Compound & Symmetry & System & Functional & Result & measured \\
\hline
ordered LuTa$_{0.5}$Nb$_{0.5}$O$_4$ & P2, no. 3 & -1.2% biaxial strain in the (010) plane & GGA-PBE & cell parameter a 5.028 Å; lattice parameter b 5.607 Å; c-axis lattice parameter 5.202 Å; calculated density 8.556 g/cm^3; average nearest-neighbor distance 1.967 Å; smallest first-neighbour distance of niobium 1.864 Å & - \\
ordered CuScS$_{1.5}$Se$_{0.5}$ & C2, no. 5 & at 1.5 GPa & GGA-PBEsol & cell parameter a 12.42 Å; lattice parameter b 5.479 Å; c-axis lattice parameter 5.287 Å; calculated density 3.950 g/cm^3; average nearest-neighbor distance 2.323 Å; smallest first-neighbour distance of scandium 2.424 Å & - \\
As$_2$Fe$_2$K & I4/mmm, no. 139 & - & GGA-PBE & cell parameter a 3.732 Å; c-axis lattice parameter 14.32 Å; calculated density 5.007 g/cm^3; average nearest-neighbor distance 2.562 Å & a = 3.842, c = 13.861 Å (ThCr2Si2 type, X-ray diffraction) \\
C$_4$Hf$_2$MoTi & C2/m, no. 12 & -0.5% uniaxial strain along [010] & r²SCAN & cell parameter a 10.53 Å; lattice parameter b 3.154 Å; c-axis lattice parameter 5.495 Å; calculated density 10.14 g/cm^3; average nearest-neighbor distance 2.217 Å; smallest first-neighbour distance of titanium 2.200 Å & - \\
Sb4Se3Te3 & P-1 & +2% biaxial strain in the (001) plane & r²SCAN+D3(BJ) & cell parameter a 4.239 Å; lattice parameter b 7.267 Å; c-axis lattice parameter 10.11 Å; calculated density 6.034 g/cm^3; average nearest-neighbor distance 2.889 Å; smallest first-neighbour distance of selenium 2.778 Å & - \\
Au4Al5Ga3 & P-42m & - & GGA-PBE & cell parameter a 6.123 Å; c-axis lattice parameter 6.064 Å; calculated density 8.269 g/cm^3; average nearest-neighbor distance 2.623 Å & - \\
ordered Cd$_{0.25}$Hg$_{0.25}$Zn$_{0.5}$Se & P3m1, no. 156 & +3% biaxial strain in the (0001) plane & GGA-PBEsol & cell parameter a 4.259 Å; c-axis lattice parameter 13.43 Å; calculated density 5.978 g/cm^3; average nearest-neighbor distance 2.533 Å; smallest first-neighbour distance of cadmium 2.625 Å; longest Cd–neighbour distance in the first coordination sphere 2.634 Å & - \\
CGaSc$_3$ & Pm$\bar{3}$m, no. 221 & - & GGA-PBE & cell parameter a 4.477 Å; calculated density 4.008 g/cm^3; average nearest-neighbor distance 2.424 Å & a = 4.47 Å (powder) \\
BiSbTe$_3$ & R3m, no. 160 & - & PBE+D3(BJ) & cell parameter a 4.330 Å; c-axis lattice parameter 30.04 Å; calculated density 7.286 g/cm^3; average nearest-neighbor distance 3.063 Å; smallest first-neighbour distance of antimony 3.013 Å; longest Sb–neighbour distance in the first coordination sphere 3.161 Å & - \\
ordered NiSi$_{0.25}$Ge$_{0.75}$ & Pm, no. 6 & -1% uniaxial strain along [010] & r²SCAN & cell parameter a 5.310 Å; lattice parameter b 3.361 Å; c-axis lattice parameter 5.783 Å; calculated density 7.735 g/cm^3; average nearest-neighbor distance 2.310 Å; smallest first-neighbour distance of germanium 2.318 Å & - \\
ordered FeSn$_{0.25}$Ge$_{1.75}$ & Amm2, no. 38 & - & GGA-PBEsol & cell parameter a 4.930 Å; lattice parameter b 8.398 Å; c-axis lattice parameter 8.318 Å; calculated density 8.202 g/cm^3; average nearest-neighbor distance 2.501 Å; smallest first-neighbour distance of tin 2.616 Å & - \\
tetragonal As$_2$BaNi$_2$ & - & at 4 GPa & GGA-PBEsol & cell parameter a 4.045 Å; c-axis lattice parameter 11.31 Å; calculated density 7.263 g/cm^3; average nearest-neighbor distance 2.519 Å; smallest first-neighbour distance of barium 3.324 Å; longest Ba–neighbour distance in the first coordination sphere 3.476 Å & As2BaNi2 (I4/mmm) at ambient pressure: a = 4.142 Å \\
Mo$_5$Nb$_2$Ti & Cm, no. 8 & -0.8% biaxial strain in the (001) plane & r²SCAN & cell parameter a 9.496 Å; lattice parameter b 4.470 Å; c-axis lattice parameter 6.422 Å; calculated density 9.224 g/cm^3; average nearest-neighbor distance 2.724 Å; smallest first-neighbour distance of niobium 2.709 Å & - \\
Cu2FeSnS4 & I-42m & +4.5% uniaxial strain along [110] & GGA-PBE & cell parameter a 5.610 Å; c-axis lattice parameter 10.43 Å; calculated density 4.353 g/cm^3; average nearest-neighbor distance 2.339 Å; smallest first-neighbour distance of sulfur 2.305 Å; longest S–neighbour distance in the first coordination sphere 2.544 Å & unstrained Cu2FeSnS4 (stannite, I-42m): a = 5.47, c = 10.74 Å, density = 4.4 g/cm³ \\
AlH$_6$La & R$\bar{3}$m, no. 166 & -0.5% biaxial strain in the (0001) plane & GGA-PBEsol & cell parameter a 6.403 Å; c-axis lattice parameter 6.252 Å; calculated density 3.859 g/cm^3; average nearest-neighbor distance 1.812 Å; smallest first-neighbour distance of lanthanum 2.376 Å; longest La–neighbour distance in the first coordination sphere 2.403 Å & unstrained AlH6La (R-3m): a = 6.514, c = 6.327 Å (synchrotron powder XRD) \\
ordered Hf$_{0.4}$Zr$_{0.4}$Ti$_{0.2}$N & I4mm, no. 107 & - & DFT-LDA & cell parameter a 3.147 Å; c-axis lattice parameter 22.21 Å; calculated density 9.925 g/cm^3; average nearest-neighbor distance 2.176 Å; smallest first-neighbour distance of zirconium 2.163 Å; longest Zr–neighbour distance in the first coordination sphere 2.306 Å & - \\
C$_7$Hf$_2$Nb$_2$Ta$_3$ & I4mm, no. 107 & -1% biaxial strain in the (001) plane & GGA-PBEsol & cell parameter a 3.141 Å; c-axis lattice parameter 31.51 Å; calculated density 12.50 g/cm^3; average nearest-neighbor distance 2.212 Å; smallest first-neighbour distance of hafnium 2.221 Å; longest Hf–neighbour distance in the first coordination sphere 2.299 Å & - \\
CuSnO2 & - & sheet & GGA-PBEsol & cell parameter a 3.781 Å; average nearest-neighbor distance 1.999 Å; distance between the outermost atomic planes 1.528 Å; smallest first-neighbour distance of copper 1.920 Å; longest Cu–neighbour distance in the first coordination sphere 1.920 Å & - \\
GeHfN$_8$Si$_4$ & Pm, no. 6 & - & GGA-PBEsol & cell parameter a 7.856 Å; lattice parameter b 3.012 Å; c-axis lattice parameter 7.875 Å; calculated density 4.798 g/cm^3; average nearest-neighbor distance 1.762 Å; β (conventional cell) 118.0 ° & - \\
O$_{12}$Ru$_2$Sr$_6$Zn & C2/m, no. 12 & at 9 GPa & GGA-PBE & cell parameter a 16.26 Å; lattice parameter b 5.420 Å; c-axis lattice parameter 6.833 Å; calculated density 5.919 g/cm^3; average nearest-neighbor distance 2.077 Å; smallest first-neighbour distance of ruthenium 1.874 Å & - \\
Bi$_2$SeTe$_2$ & R$\bar{3}$m, no. 166 & -1.5% biaxial strain in the (0001) plane & PBE+D3(BJ) & cell parameter a 4.234 Å; c-axis lattice parameter 30.24 Å; calculated density 7.982 g/cm^3; average nearest-neighbor distance 3.046 Å; smallest first-neighbour distance of selenium 3.072 Å; longest Se–neighbour distance in the first coordination sphere 3.072 Å & unstrained Bi2SeTe2 (R-3m): a = 4.284, c = 29.669 Å (X-ray diffraction); unstrained Bi2SeTe2 (kawazulite, R-3m): density = 8.08 g/cm³ (calculated from X-ray cell) \\
CCrNV & R3m, no. 160 & at 5 GPa & GGA-PBE & cell parameter a 2.929 Å; c-axis lattice parameter 14.05 Å; calculated density 6.154 g/cm^3; average nearest-neighbor distance 2.024 Å; average distance from the V site to its 6 nearest neighbors 2.062 Å & - \\
ordered In$_{0.5}$Ga$_{0.5}$P$_{0.5}$Sb$_{0.5}$ & P3m1, no. 156 & - & GGA-PBE & cell parameter a 4.273 Å; c-axis lattice parameter 7.168 Å; calculated density 4.941 g/cm^3; average nearest-neighbor distance 2.594 Å; smallest first-neighbour distance of antimony 2.701 Å; longest Sb–neighbour distance in the first coordination sphere 2.766 Å & - \\
ordered Hf$_{0.5}$Ti$_{0.5}$N & Pmmn, no. 59 & +3% biaxial strain in the (001) plane & GGA-PBEsol & cell parameter a 3.187 Å; lattice parameter b 4.503 Å; c-axis lattice parameter 6.045 Å; calculated density 9.739 g/cm^3; average nearest-neighbor distance 2.171 Å; smallest first-neighbour distance of titanium 2.142 Å & - \\
LaRu$_4$Sb$_4$Y & C2/m, no. 12 & +0.75% uniaxial strain along [001] & GGA-PBE & cell parameter a 11.92 Å; lattice parameter b 4.421 Å; c-axis lattice parameter 8.934 Å; calculated density 8.514 g/cm^3; average nearest-neighbor distance 2.748 Å; smallest first-neighbour distance of ruthenium 2.566 Å & - \\
ordered Ga$_{0.5}$Al$_{0.5}$As & P3m1, no. 156 & -2.4% biaxial strain in the (0001) plane & GGA-PBEsol & cell parameter a 3.915 Å; c-axis lattice parameter 6.678 Å; calculated density 4.620 g/cm^3; average nearest-neighbor distance 2.424 Å; smallest first-neighbour distance of gallium 2.428 Å; longest Ga–neighbour distance in the first coordination sphere 2.461 Å & - \\
Al$_2$LaO$_6$Y & P4/mmm, no. 123 & -1.6% uniaxial strain along [001] & GGA-PBEsol & cell parameter a 5.293 Å; c-axis lattice parameter 3.659 Å; calculated density 6.119 g/cm^3; average nearest-neighbor distance 2.004 Å; smallest first-neighbour distance of aluminum 1.829 Å; longest Al–neighbour distance in the first coordination sphere 1.872 Å & - \\
CuIn$_3$ & P6$_3$/mmc, no. 194 & - & GGA-PBEsol & cell parameter a 6.804 Å; c-axis lattice parameter 4.363 Å; calculated density 7.748 g/cm^3; average nearest-neighbor distance 2.831 Å & - \\
Eu$_3$Ga$_3$Ho$_5$Mn & P6$_3$mc, no. 186 & - & PBE+U & cell parameter a 10.11 Å; c-axis lattice parameter 7.449 Å & - \\
BiLi$_2$NbO$_6$ & R$\bar{3}$, no. 148 & at 8 GPa & GGA-PBE & cell parameter a 5.160 Å; c-axis lattice parameter 14.19 Å; calculated density 6.268 g/cm^3; average nearest-neighbor distance 1.928 Å; smallest first-neighbour distance of niobium 1.977 Å; longest Nb–neighbour distance in the first coordination sphere 1.977 Å & - \\
In$_3$Na$_5$O$_4$ & Pmm2, no. 25 & +0.5% uniaxial strain along [010] & r²SCAN & cell parameter a 3.495 Å; lattice parameter b 7.644 Å; c-axis lattice parameter 8.015 Å; calculated density 4.059 g/cm^3; average nearest-neighbor distance 2.244 Å; smallest first-neighbour distance of indium 2.137 Å & - \\
ordered MgS$_{0.5}$Se$_{0.5}$ & P4/mmm, no. 123 & - & GGA-PBEsol & cell parameter a 3.762 Å; c-axis lattice parameter 5.315 Å; calculated density 3.524 g/cm^3; average nearest-neighbor distance 2.658 Å; smallest first-neighbour distance of selenium 2.658 Å; longest Se–neighbour distance in the first coordination sphere 2.660 Å & - \\